DFT results

PBE+D3(BJ) gives a sheet of In2PBr (+1.2% biaxial strain in its plane) a calculated lowest direct bandgap of 0.853 eV.
HSEsol predicts that ScPb2TaO6 in #25 (+2% uniaxial strain along [001], other dimensions held) has a calculated lowest direct bandgap of 3.726 eV.
r2SCAN meta-GGA gives 3R-MoS2 in #160 (+3.6% uniaxial strain along [11-20]) a calculated lowest direct bandgap of 1.720 eV.
PBE0@PBE gives Cd3S2Se in #156 (+1.5% biaxial strain in the (0001) plane, other dimensions held) a calculated lowest direct bandgap of 2.154 eV.
Experiment gives GaAl2N3 (alloy, P63mc) a band gap of 4.87 eV (film, optical transmittance and reflectance). HSE06@PBE gives GaAl2N3 in #156 (-0.75% biaxial strain in the (10-10) plane) a calculated lowest direct bandgap of 4.404 eV.
HSE06@PBE predicts that PbSnO2 in P4mm (+2% uniaxial strain along [001]) has a calculated lowest direct bandgap of 2.482 eV.
HSE06@PBE predicts that Ge8Se3Te5 in Cm (+3% biaxial strain in the (001) plane) has a calculated lowest direct bandgap of 0.769 eV.
HSE06 hybrid DFT gives a nanosheet of HfSnSeS3 (+2% uniaxial strain along a shortest lattice vector) a calculated lowest direct bandgap of 0.859 eV.
As measured, unstrained SnSe2 (CdI2 type, P-3m1) has a smallest direct gap of 1.62 eV (single crystal, 300 K, forbidden direct transitions, optical absorption edge). DFT-LDA gives SnSe2 in #72 (+0.5% uniaxial strain along [100]) a calculated lowest direct bandgap of 0.979 eV.
DFT (PBEsol) gives ordered Ga0.5Al0.5N in #156 (+0.5% biaxial strain in the (10-10) plane) a calculated lowest direct bandgap of 2.502 eV.
r2SCAN meta-GGA predicts that HgAl2S4 in #227 (on the lattice of HgCr2S4) has a calculated lowest direct bandgap of 1.840 eV.
DFT (PBE) predicts that SnGeSeS3 in P1 (-1.5% uniaxial strain along [001]) has a calculated lowest direct bandgap of 1.805 eV.
r2SCAN meta-GGA gives double perovskite Cs2AgInF6 in #225 a calculated lowest direct bandgap of 2.630 eV.
r2SCAN meta-GGA predicts that a nanosheet of Ti3S5Se (remark: doubtful: the gap is so narrow that the bands may be crossed or inverted) has a calculated lowest direct bandgap of 0.291 eV.
PBE0 predicts that Ga3As2Sb in P3m1 has a calculated lowest direct bandgap of 0.973 eV.
DFT (PBEsol) predicts that Na2CdSnSe4 in #12 (-0.75% biaxial strain in the (010) plane) (remark: doubtful: the gap is so narrow that the bands may be crossed or inverted) has a calculated lowest direct bandgap of 0.327 eV.
rev-vdW-DF2 gives GeBi2Sb2Te7 in #156 (+2.25% shear strain between [1-100] and [0001]) a calculated lowest direct bandgap of 0.241 eV.
GW (G0W0 from PBE) predicts that In2PAs in P-4m2 (-1% uniaxial strain along [001]) has a calculated lowest direct bandgap of 0.570 eV.
In the lab, LiInSe2 (Pna21) shows a band gap of 2.83 eV (300 K, UV-vis-NIR transmission). PBE0@PBE predicts that chalcopyrite LiInSe2 has a calculated lowest direct bandgap of 3.136 eV.
DFT (PBEsol) gives ScAgSTe in #25 (remark: doubtful: the gap is so narrow that the bands may be crossed or inverted) a calculated lowest direct bandgap of 0.215 eV.
GW (G0W0 from PBE) gives AlPO4 in #82 a calculated lowest direct bandgap of 8.851 eV.
DFT-LDA predicts that Ag5Ti2F13 in #12 has a calculated lowest direct bandgap of 1.661 eV.
r2SCAN0 gives HfSn3S3Se5 in #6 (-1.5% biaxial strain in the (001) plane) (remark: doubtful: the step to a band edge, which was taken from another method's bands, may not hold here) a calculated lowest direct bandgap of 1.622 eV.
Measurements on MgZn2O3 (alloy, P63mc) find a band gap of 3.99 eV (film, optical transmission). HSE06@PBE gives MgZn2O3 in Cm (Cm order with 44% unlike pairs) a calculated lowest direct bandgap of 3.275 eV.